Heusler ScPd₂Sn (Fm3̄m, #225), +3% uniaxial strain parallel to [001]
functional: CHGNet 0.3.0 (machine-learned potential)
mean atomic volume: 18.0 Å³/atom
lab value: unstrained ScPd2Sn (Fm-3m): volume 17.19 Å³/atom (diffraction)

SrTbZn2Ga2 (P-3m1)
functional: HSE06
mean atomic volume: 22.9 Å³/atom

tetragonal ZnGaAlO₄ (I4̄, #82)
functional: HSE06
mean atomic volume: 12.5 Å³/atom

orthorhombic NiAl (Amm2, #38)
functional: r2SCAN
mean atomic volume: 13.6 Å³/atom
lab value: NiAl (Pm-3m): volume 11.96 Å³/atom (diffraction)

NbTi2Mo5 (I4/mmm)
functional: r2SCAN
mean atomic volume: 15.9 Å³/atom

monoclinic BaPtSb₂ (P2/m, #10)
functional: HISS+SOC
mean atomic volume: 29.5 Å³/atom

tetragonal Ga₂PN (P4/mmm, #123), +1.2% (001) biaxial strain
functional: PBEsol
mean atomic volume: 13.5 Å³/atom

monoclinic PbZn₃TeSe₃ (Pm, #6)
functional: r2SCAN+SOC
mean atomic volume: 27.0 Å³/atom

tetragonal MoRh₂Cu (I4/mmm, #139)
functional: r2SCAN+SOC
mean atomic volume: 13.6 Å³/atom

orthorhombic BeCdZn₃Se₅ (Imm2, #44)
functional: r2SCAN
mean atomic volume: 22.7 Å³/atom

Cd2Sn2PAs3 (C2)
functional: PET-OMat-S+D3(BJ) (machine-learned potential)
mean atomic volume: 27.5 Å³/atom

Ti₂InC MAX phase, -1.5% uniaxial strain parallel to [0001]
functional: PBEsol
mean atomic volume: 14.5 Å³/atom

cubic MgTiCuZn (F4̄3m, #216)
functional: PBEsol
mean atomic volume: 14.8 Å³/atom

chalcopyrite ZnSiP₂ (I4̄2d, #122), at p = 10 GPa
functional: r2SCAN
mean atomic volume: 17.3 Å³/atom

tetragonal Hg₂CuSbS₄ (I4̄2m, #121)
functional: r2SCAN
mean atomic volume: 24.7 Å³/atom

monoclinic Pb₄Se₃S₅ (Cm, #8)
functional: PET-OMat-S (machine-learned potential)
mean atomic volume: 28.3 Å³/atom